Simulation summary

Calculations on Ca4Al3CoO10 (C2) with PBEsol yield a net spin moment of 0.11 Bohr magnetons per atom.
Calculations on Cs2CaMnBr6 (P-3m1) with MGGAC yield a net spin moment of 0.50 Bohr magnetons per atom.
With r2SCAN, we obtain for Cu4Fe2SiGeS8 (Pm) a net spin moment of 0.50 Bohr magnetons per atom.
With PBEsol, we obtain for Mn₇Pd (Im3̄m, no. 229) a net spin moment of 1.26 Bohr magnetons per atom.
Calculations on MoMn2O6 (P-31m) with mTASK yield a net spin moment of 0.89 Bohr magnetons per atom.
Calculations on L10 CoPt (P4/mmm, no. 123) (+2% uniaxial strain along [001], other dimensions held) with r2SCAN yield a net spin moment of 1.21 Bohr magnetons per atom. As measured, unstrained CoPt (P4/mmm) has a net moment of 1.2 μB/atom.
Calculations on NiPt (R3̄m, no. 166) (+2.25% biaxial strain in the (10-10) plane, other dimensions held) with LDA yield a net spin moment of 0.49 Bohr magnetons per atom. As measured, unstrained NiPt (disordered, Fm-3m) has a saturation moment per atom of 0.25 μB (disordered, vibrating sample magnetometer).
Calculations on cubic F₃Ti with PBEsol+U yield a net spin moment of 0.25 Bohr magnetons per atom.
Calculations on CaEuLa₂Mg₂ (I4/mmm, no. 139) with HSE06 yield a net spin moment of 1.31 Bohr magnetons per atom.
With LAK, we obtain for CoNi₃Pd₂ (P3m1, no. 156) a net spin moment of 0.79 Bohr magnetons per atom.
Calculations on hexagonal FeGe (P6/mmm) (+1.5% biaxial strain in the (10-10) plane) with PBEsol yield a net spin moment of 0.67 Bohr magnetons per atom. Measurements on unstrained FeGe (cubic B20, P213) find a saturation moment per atom of 0.5 μB.
With mTASK, we obtain for GdNaSe₂ (R3̄m, no. 166) (-2.4% biaxial strain in the (0001) plane, other dimensions held) a net spin moment of 1.75 Bohr magnetons per atom.
With TASK, we obtain for Ga₃InSb₅Ti (R3m, no. 160) a net spin moment of 0.10 Bohr magnetons per atom.
Calculations on CaMg2VO4 (Cmmm) with HSE06 (remark: not the ground state) yield a net spin moment of 0.38 Bohr magnetons per atom.
With AM05, we obtain for F₆NO₂Pd (Cmmm, no. 65) (at 1.5 GPa) a net spin moment of 0.10 Bohr magnetons per atom.
With WC, we obtain for Ru3PtNi2 (P3m1) a net spin moment of 0.17 Bohr magnetons per atom.
Calculations on Fe5Pb (P-3m1) with r2SCAN+SOC yield a net spin moment of 2.23 Bohr magnetons per atom.
Calculations on CrMo₂Pd₆Zn₃ (Cmmm, no. 65) with vdW-DF (remark: not the ground state) yield a net spin moment of 0.29 Bohr magnetons per atom.
Calculations on LaOsH6 (R-3m) (on the lattice of ThOsH6) with LDA yield a net spin moment of 0.09 Bohr magnetons per atom.
With r2SCAN, we obtain for Au₄HfMn (C2/m, no. 12) (+4.5% shear strain between [010] and [100]) a net spin moment of 0.74 Bohr magnetons per atom.
With PBEsol, we obtain for CrF₅Rb₂ (P4/mmm, no. 123) (+1.5% biaxial strain in the (001) plane) a net spin moment of 0.00 Bohr magnetons per atom.
With LDA, we obtain for CuNi₇ (Fm3̄m, no. 225) a net spin moment of 0.47 Bohr magnetons per atom.
Calculations on Co₃NiRu₄ (Im3̄m, no. 229) with mBEEF yield a net spin moment of 0.94 Bohr magnetons per atom.
With PBEsol, we obtain for Co₂YZn₃ (Cmmm, no. 65) a net spin moment of 0.28 Bohr magnetons per atom.